Computed values

[r2SCAN+rVV10] triclinic C20H8Cl2Mn2O8S2 (space group No. 2): average volume per atom = 13 Å3/atom [experiment: volume 13.38 Å³/atom (133 K, diffraction)]
[TPSS] YbPt (space group Pm-3m): average volume per atom = 19 Å3/atom [experiment: YbPt (Pnma): volume 20.63 Å³/atom (diffraction)]
[MACE-MPA-0 (machine-learned potential)] Y2Pt3PdGa2 (space group P3m1): average volume per atom = 19 Å3/atom
[DFT (r2SCAN)] CuGaOSe (space group P3m1): average volume per atom = 17 Å3/atom
[MEAM (force field)] 36H-SiC, -0.75% biaxial strain parallel to (0001): average volume per atom = 10 Å3/atom [experiment: unstrained SiC (P3m1): volume 10.33 Å³/atom (diffraction)]
[MACE-MPA-0 (machine-learned potential)] cubic As1 Cu3 S4 (space group No. 215), uniaxial strain ∥ [001]: +1%: average volume per atom = 19 Å3/atom [experiment: unstrained As1 Cu3 S4 (Pmn21): volume 18.46 Å³/atom (diffraction)]
[EAM (force field)] tetragonal Ag1 Ti2 (space group No. 139), uniaxial strain ∥ [001]: -0.75%: average volume per atom = 18 Å3/atom
[DFT (r2SCAN)] tetragonal Ge1 Hg2 Te4 (space group No. 82): average volume per atom = 34 Å3/atom
[PET-MAD-S 1.6 (machine-learned potential)] FrKLiAuTe2 (space group P3m1): average volume per atom = 34 Å3/atom
[DFT (r2SCAN)] AgGe (space group P6/mmm): average volume per atom = 20 Å3/atom
[DFT (r2SCAN)] trigonal Hg1 Mg3 Se8 Zn4 (space group No. 156), -3% biaxial strain parallel to (0001): average volume per atom = 24 Å3/atom
[rev-vdW-DF2] triclinic S6 Se1 Te1 W4 (space group No. 1): average volume per atom = 19 Å3/atom
[DFT (PBEsol)] cubic K1 O3 Ta1 (space group No. 221): average volume per atom = 13 Å3/atom [experiment: volume 12.69 Å³/atom (298 K, diffraction)]
[DFT (r2SCAN)] cubic Ge1 Re1 (space group No. 198): average volume per atom = 15 Å3/atom
[hybrid DFT (HSE06)] CsHI2 (space group I4/mcm): average volume per atom = 44 Å3/atom
[r2SCAN+D3(BJ)] hexagonal Ga1 Se1 Te1 Tl1 (space group No. 187): average volume per atom = 30 Å3/atom
[DFT-LDA] cubic Cl6 Sn1 Tl2 (space group No. 225): average volume per atom = 24 Å3/atom [experiment: volume 27.53 Å³/atom (diffraction)]
[hybrid DFT (HSE06)] cubic As4 Co3 Ir1 Ti4 (space group No. 215): average volume per atom = 15 Å3/atom
[DFT-LDA] TiWCo4Ag2 (space group P-4m2): average volume per atom = 12 Å3/atom
[SevenNet-0 (machine-learned potential)] antiperovskite Ba3SnO (space group Pm-3m): average volume per atom = 34 Å3/atom [experiment: volume 32.34 Å³/atom (diffraction)]
[DFT (PBEsol)] hexagonal Cu1 Ni5 (space group No. 187): average volume per atom = 11 Å3/atom
[DFT (PBEsol)] NiWSe4 (space group P2/c): average volume per atom = 18 Å3/atom
[PET-OMat-S (machine-learned potential)] tetragonal Cu1 In1 Te2 (space group No. 122), uniaxial strain ∥ [001]: -2.25%: average volume per atom = 31 Å3/atom [experiment: unstrained Cu1 In1 Te2 (I-42d): volume 29.33 Å³/atom (diffraction)]
[hybrid DFT (HSE06)] tetragonal Cu1 Ga2 Pt1 Sr1 (space group No. 129), +1% biaxial strain parallel to (001): average volume per atom = 20 Å3/atom